{"compound": "Au2AgZn", "space_group": "Fm-3m", "system": "at 16 GPa", "method": "HISS", "density of states within about 0.2 eV of the Fermi level [states/eV per atom]": 0.204, "mean Fermi velocity [10⁵ m/s]": 17.51}
{"compound": "Al2S3", "space_group": "Cc", "method": "PBEsol", "highest zone-centre vibration of the computed cell [cm⁻¹]": 496.2}
{"compound": "BaHfP2O8", "space_group": "P-3m1", "method": "MACE-MPA-0 (machine-learned potential)", "volume [Å³ per atom]": 15.7}
{"compound": "HfWPtS6", "space_group": "P3m1", "method": "OFR2", "density of states within about 0.2 eV of the Fermi level [states/eV per atom]": 0.186}
{"compound": "NaTlFe2Te4", "space_group": "C2", "method": "HSE06", "magnetic moment [μB per atom]": 0.00}
{"compound": "orthorhombic potassium metaniobate", "system": "+1.12% shear strain between [001] and [100]", "method": "LDA", "energy relative to the unstrained cell [meV/atom]": 0.464, "shear stress [GPa]": 1.054}
{"compound": "Ti4Mo3Cu", "space_group": "Pmmm", "method": "r²SCAN+rVV10", "formation energy [eV per atom]": -0.08}
{"compound": "ordered Ga0.25Al0.75As0.5Sb0.5", "space_group": "Cm", "method": "PBEsol", "formation energy [eV per atom]": -0.23}
{"compound": "SrCaPt2Zn", "space_group": "Imm2", "method": "PBEsol", "volume [Å³ per atom]": 21.6}
{"compound": "orthorhombic LaGaO3", "space_group": "Pnma", "system": "+0.75% biaxial strain in the (001) plane", "method": "PBEsol", "computed smallest direct gap [eV]": 3.745, "experiment": "unstrained LaGaO3 (Pnma): band gap = 4.4 eV"}
{"compound": "YAuSTe", "space_group": "R-3m", "method": "r2SCAN", "lowest optical phonon at the zone centre (negative if imaginary) [cm⁻¹]": -48.42}
{"compound": "anatase titanium(IV) oxide", "space_group": "I41/amd", "method": "vdW-DF2", "computed band gap [eV]": 2.07, "experiment": "band gap = 3.2 eV (anatase)"}
{"compound": "Ba2HgS2Br2", "space_group": "C2/m", "method": "HISS+SOC", "bulk modulus [GPa]": 11}
{"compound": "MgSc3Mn2", "space_group": "P4/mmm", "method": "PET-OMat-S (machine-learned potential)", "volume [Å³ per atom]": 19.3}
{"compound": "NiAg2Si", "space_group": "I4/mmm", "method": "r²SCAN+rVV10", "formation energy [eV per atom]": 0.22}
{"compound": "HfMoSn", "space_group": "I4/mmm", "system": "on the lattice of HfNbSn", "method": "BLYP", "computed band gap [eV]": 0.00}